Computed values

- Ru5Ta3 in Pbam, orthorhombic: r²SCAN modulus of rigidity 120 GPa, modulus of elasticity in tension 315 GPa
- Cu3Fe2O6 in Im-3m: r2SCAN+U magnetic moment 0.00 Bohr magnetons per atom
- ReNaSiO6 in P2_1, monoclinic: r²SCAN ΔH_f -2.15 eV per atom
- antiperovskite RhFe3N: r²SCAN highest magnetic moment on any atom 2.74 μ_B, J_s 1.98 T, spin polarization ratio at the Fermi energy (absolute value) 78 %, E(lowest non-FM order) − E(FM) 116 meV per magnetic atom [observed: net moment 1.66 μB/atom (from the saturation magnetisation)]
- MgHfO4H2 in P2_1/c, monoclinic: r2SCAN+rVV10 ΔH_f -2.61 eV per atom
- AlIn2ScFe2CoO10 in R3m, rhombohedral: r2SCAN+U density 5.40 g/cm^3, formation energy with respect to competing phases 37 meV per atom
- InFr5Te4 in C2, monoclinic: r2SCAN+rVV10 magnetic moment 0.00 Bohr magnetons per atom
- MnZnO2 in I-42d, tetragonal: HSE06 HSE06 mean altermagnetic band splitting 0.017 eV